Computed values

revTPSS predicts that AuBe5-type Ni5Zr (F-43m) has a volume of 12 A^3/atom.
BEEF-vdW predicts that 211 MAX phase AlV2C has a volume of 12 A^3/atom.
GGA-PBE gives SnCdP2 chalcopyrite a volume of 26 A^3/atom.
LAK predicts that Sn3Sc5 (P63/mcm) has a volume of 24 A^3/atom. Experiment gives Sn3Sc5 (P63/mcm) a volume of 22.85 Å³/atom (diffraction).
AM05 predicts that rock salt CoO has a volume of 9 A^3/atom. Experimentally, it has a volume of 9.68 Å³/atom (diffraction).
revPBE+D3 predicts that wurtzite ZnS has a volume of 19 A^3/atom. Experiment gives it a volume of 19.81 Å³/atom (diffraction).
r2SCAN+D4 predicts that MAX-phase GaTi2N has a volume of 13 A^3/atom.
r2SCAN0 gives Cs2TeI6 (Fm-3m) a volume of 46 A^3/atom.
HSE06+D3 gives beta-alumina (Al11NaO17) a volume of 10 A^3/atom. As measured, Al11NaO17 (P63/mmc) has a volume of 10.53 Å³/atom (diffraction).
PBE+D3 predicts that CdI2-type PdTe2 has a volume of 24 A^3/atom. In the lab, PdTe2 (P-3m1) shows a volume of 23.90 Å³/atom (113 K, diffraction).
r2SCANh gives Ti2Sm2O5S2 (I4/mmm) a volume of 15 A^3/atom. As measured, Ti2Sm2O5S2 (I4/mmm) has a volume of 15.22 Å³/atom (diffraction).
HSE gives Na3AlF6 (P21/c) a volume of 12 A^3/atom. As measured, it has a volume of 11.72 Å³/atom (diffraction).